| compound | symmetry | case | theory | atomic volume [Å3/atom] | experimental value |
|---|---|---|---|---|---|
| orthorhombic CdAs2 (cadmium diarsenide) | Pna2_1 | - | r2SCAN meta-GGA | 27.5 | - |
| rhombohedral Mg1 Se5 Sn4 | R-3m | - | r²SCAN+SOC | 26.1 | - |
| rhombohedral Al1 As2 Ga6 P5 | R3m | - | PET-OMat-S (machine-learned potential) | 21.7 | - |
| tetragonal Ir5 Ni1 | P4/mmm | - | r2SCAN meta-GGA | 13.6 | - |
| beta-trigermanium tetranitride | P6_3/m | - | PET-OMat-S (machine-learned potential) | 12.7 | - |
| Cs2Al2As2S | C2/m | at 2 GPa | r²SCAN+SOC | 27.9 | - |
| PtSe2I6 | P-1 | - | rev-vdW-DF2 | 36.8 | - |
| orthorhombic Cu3 Ni3 Sn2 | Fmmm | under biaxial strain of +3% in the (100) plane | PET-OMat-S (machine-learned potential) | 13.8 | - |
| BaAl2S4 | Cccm | - | DFT (PBEsol) | 24.8 | - |
| tetragonal S2 Se1 Te1 Zn4 | I-4 | - | DFT-LDA | 21.4 | - |
| tetragonal As3 Cs2 K2 Mg4 Sb1 | I4mm | under biaxial strain of +0.75% in the (001) plane | HSE06 hybrid DFT | 31.3 | - |
| hexagonal Ba1 O6 Sr1 Zr2 | P-6m2 | - | rigid-ion Morse (force field) | 15.4 | - |
| hexagonal Ge1 Ir1 | P6_3/mmc | - | MS1 | 15.9 | Ge1 Ir1 (Pnma): volume = 15.37 Å³/atom (diffraction) |
| cubic C1 Fe3 Pd1 | Pm-3m | - | HSE06 hybrid DFT | 12.1 | - |
| rhombohedral Mn (elemental manganese) | R-3m | under 10 GPa | r²SCAN-L | 10.3 | Mn (I-43m) at ambient pressure: volume = 12.20 Å³/atom (diffraction) |
| trigonal Ge2 S2 Sn1 Te1 | P3m1 | - | DFT (PBEsol) | 23.0 | - |